Computed values

Crystal, Space group, System, Theory, Remark, Atomic volume [Å^3/atom], measured
wurtzite InSb, -, +1% biaxial strain in the (0001) plane, AM05, -, 35.9, unstrained InSb (F-43m): volume 33.98 Å³/atom (diffraction)
rhombohedral In6GaSb7, R3m, +0.8% biaxial strain in the (0001) plane, GGA-PBE, -, 36.0, -
hexagonal Pt6HfSi2, P-6, at 9 GPa, GGA-PBEsol, -, 14.8, -
BaCo2As2, I4/mmm, +1.5% biaxial strain in the (001) plane, GGA-PBEsol, -, 18.8, -
trigonal In2AgF3, P-3m1, -, GGA-PBEsol, -, 17.1, -
L12 MnPt3, Pm-3m, -, GGA-PBE, -, 15.1, volume 14.80 Å³/atom (diffraction)
monoclinic Ni2GeSi, P21/m, -, PET-OMat-S (machine-learned potential), -, 12.9, -
fluorite-type ScH2, Fm-3m, -, MACE-MPA-0 (machine-learned potential), -, 9.0, volume 9.12 Å³/atom (diffraction)
triclinic InGa3Al2P2As4, P1, P1 order with 36% unlike pairs, GFN1-xTB (tight binding), -, 23.0, -
monoclinic CaPbZrTiO6, Pm, -, MACE-MPA-0+D3(BJ) (machine-learned potential), -, 13.9, -
niningerite (MgS), -, at 10 GPa, PET-OMAD-S (machine-learned potential), -, 15.6, MgS (Fm-3m) at ambient pressure: volume 17.61 Å³/atom (diffraction)
rhombohedral ScBN2, R3m, -, PET-OMat-S (machine-learned potential), -, 10.2, -
hexagonal Ba3BPO7, P63mc, +0.75% uniaxial strain along [0001], PET-OMAD-S (machine-learned potential), -, 16.0, -
cubic LiTl, Fd-3m, -, r²SCAN, -, 21.7, LiTl (Pm-3m): volume 20.07 Å³/atom (diffraction)
hexagonal Mn3Ni3AsP2, P-62m, -, PET-OMat-S (machine-learned potential), not the ground state, 12.1, -
monoclinic BiAlO3, Cm, -, GGA-PBEsol, -, 12.9, -
monoclinic AlCl3, C2/m, +1.5% biaxial strain in the (001) plane, PBE+D3, -, 23.6, unstrained AlCl3 (C2/m): volume 22.09 Å³/atom (diffraction)
tetragonal Y3Si6N11, P4bm, at 4.5 GPa, PET-OMAD-S (machine-learned potential), -, 11.5, -
monoclinic PtNi3Si4, Pm, -, GFN1-xTB (tight binding), doubtful: it relaxed to a cell whose proportions differ from the given one's by over 8%, 14.5, -
β-InSe, P63/mmc, -, PBE+D3, -, 30.4, -
Cu3HgC, Pm-3m, -, r²SCAN, -, 12.6, -
CdSn2O3, C2/m, +1.2% uniaxial strain along [010], GGA-PBE, -, 18.8, -
hexagonal Sc2ZnSnO6, P-6m2, at 2 GPa, rigid-ion Morse (force field), -, 12.1, -
trigonal GaAlP2, P3m1, -, GGA-PBE, -, 21.0, -
tetragonal ZrMoO5, I4mm, -, PET-MAD-S 1.6 (machine-learned potential), -, 19.3, -
rhombohedral MnCoNi6, R-3m, -, GGA-PBEsol, -, 10.7, -
SnSi7, Amm2, -, GFN1-xTB (tight binding), -, 23.0, -
monoclinic Pb2P2S7, C2, +0.5% uniaxial strain along [001], GGA-PBE, doubtful: it relaxed to a cell whose proportions differ from the given one's by over 8%, 27.3, -
hexagonal Nb2WMoS8, P-6m2, -0.5% uniaxial strain along [11-20], GFN1-xTB (tight binding), doubtful: it relaxed to a cell whose proportions differ from the given one's by over 8%, 16.8, -
tetragonal TaTiRu2, P4/mmm, -, GGA-PBE, -, 15.4, -
YGa2Al3N6, Cm, -, PET-MAD-S 1.6 (machine-learned potential), -, 11.9, -
PTaO4, Cmmm, -, MACE-MPA-0 (machine-learned potential), -, 10.3, -